Computed values

| Formula | Symmetry | System | experiment | Method | Result |
|---|---|---|---|---|---|
| orthorhombic O5 Pa1 V1 | Pbcm | - | - | PBEsol | bulk elastic modulus 154 GPa |
| tetragonal Ge3 O16 Si1 Zn8 | P-4m2 | - | - | r²SCAN | shear modulus μ 76 GPa; elastic modulus (E) 203 GPa |
| orthorhombic Co2 Ge1 Mn1 | Imm2 | - | Co2 Ge1 Mn1 (Fm-3m): formation enthalpy = -126.4 kJ/mol (powder, 298 K, high-temperature direct synthesis calorimetry) | r²SCAN | formation energy from the elements -0.12 eV atom⁻¹ |
| monoclinic Li2ZrO3 | C2/c | - | - | the study of doping limits (r2SCAN, against HSE06's band edges) | E_pin(p-type) − E_VBM 1.74 eV; n-type Fermi-level pinning position below the conduction band edge 0.37 eV |
| monoclinic Ag2 Sc3 Zn2 | C2/m | - | - | r²SCAN | mean atomic volume 19.1 Å^3/atom |
| orthorhombic Fe1 O6 Si2 V1 | Pbcn | - | - | r2SCAN+U | net spin moment 0.00 μB/atom |
| La2Pt6Si | R-3m | - | - | LDA | density 15.24 g/cc; formation energy ΔE_cp relative to the most competing phases -8 meV per atom; density of states at the Fermi level 0.37 per eV per atom |
| rhombohedral N4 Sc2 Zr3 | R-3m | - | - | r²SCAN | mean atomic volume 13.4 Å^3/atom |
| YRhGeO5 | Pbam | - | - | r²SCAN | bulk elastic modulus 182 GPa |
| orthorhombic Cl2 Ge1 S1(120) surface | Pna21 | - | - | r²SCAN | surface formation energy 0.01 J m-2 |
| olivine-type NaLuSiO4 | - | - | - | r²SCAN | formation energy from the elements -3.20 eV atom⁻¹ |
| rhombohedral As7 Hg7 P6 W1 | R3 | - | - | r2SCAN+rVV10 | net spin moment 0.00 μB/atom |
| orthorhombic P1 Pd1 Rh1(101) surface | Pnma | - | - | r²SCAN | WF 4.77 eV |
| rhombohedral Hf1 N5 Sc2 Y2(10-17) surface | R-3m | - | - | PBEsol | surface formation energy 1.65 J m-2 |
| monoclinic Be3 C4 Mg1 O12 | C2 | - | - | HSE06 | computed E_g (direct) 8.16 eV |
| ScHfGe4 | C2/m | - | - | r²SCAN | mean atomic volume 18.0 Å^3/atom |
| rhombohedral Cd1 Hg1 Te2 | R3m | - | - | r2SCAN+rVV10 | net spin moment 0.00 μB/atom |
| tetragonal Al2 Cs1 Ir5 Ni1 Sc6 Te2 | P-4m2 | - | - | r²SCAN | density 8.05 g/cc; formation energy ΔE_cp relative to the most competing phases 44 meV per atom; E_coh 5.62 eV atom⁻¹; density of states at the Fermi level 0.34 per eV per atom |
| Cr5B6 | Cmmm | - | - | r²SCAN | density 6.04 g/cc; formation energy ΔE_cp relative to the most competing phases 13 meV per atom; E_coh 5.35 eV atom⁻¹; density of states at the Fermi level 0.48 per eV per atom |
| tetragonal Co7 Ga16 Sc1 | I4/mmm | - | - | r²SCAN | net spin moment 0.13 μB/atom |
| rhombohedral B4 H2 N2 Sc5 | R-3m | - | - | r²SCAN | mean atomic volume 10.2 Å^3/atom |
| monoclinic As1 Bi1 Se3 | C2/m | - | - | HSE06 | computed E_g (direct) 1.08 eV; computed energy gap including spin-orbit interaction 0.77 eV |
| cubic P1 Tm1(100) surface | Fm-3m | - | - | r²SCAN | surface formation energy 0.87 J m-2 |
| triclinic C8 Nb3 Sc6 | P-1 | - | - | r²SCAN | bulk elastic modulus 180 GPa |
| Ti4W6O25 | I-4 | - | - | r2SCAN+U | bulk elastic modulus 169 GPa |
| monoclinic Hf26 N35(20-1) surface | C2/m | - | - | r²SCAN | WF 5.71 eV |
| orthorhombic As2 Ga4 S3 | Cmc21 | - | - | r2SCAN+rVV10 | shear modulus μ 30 GPa; elastic modulus (E) 74 GPa |
| triclinic La8 N16 Sr1 Zr7 | P-1 | - | - | a learned potential, harmonic, on a structure that the potential relaxed and DFT didn't | wavenumber of the lowest-lying q = 0 optical phonon computed with an ML potential (negative for an unstable mode) 112 cm⁻¹; highest zone-centre mode wavenumber from an ML force field neglecting LO/TO splitting 549 cm⁻¹; lowest phonon frequency at cell-doubling wavevectors from a machine-learning potential (negative if imaginary) 72 cm⁻¹; frequency of the most unstable phonon mode with a machine-learned interatomic potential (negative, or 0 if all modes are stable) 0 cm⁻¹; highest phonon frequency from a machine-learned interatomic potential 549 cm⁻¹; first moment of the normalised phonon DOS from a machine-learned potential 287 cm⁻¹ |
| orthorhombic B1 C1 Ti2 | Cmcm | - | - | LDA | bulk elastic modulus 242 GPa |
| rhombohedral Br2 Po2 Sr3 | R-3m | - | - | r2SCAN+rVV10 | computed energy gap 2.62 eV |
| tetragonal Ag1 Cd7 Mg8 Te16(100) surface | P-4 | slab: large | - | the study of adsorption in BEEF-vdW (on RPBE's structures) | σ_BEEF-vdW(ΔE_ads(Cl)) 0.18 eV |
| GdAlO3 | P63/mmc | - | - | an estimate of Ce³⁺'s light (PBEsol ΔSCF and a learned potential's force constants, scaled to measurement) | estimated photon energy of 5d → 4f emission from trivalent cerium 2.92 eV |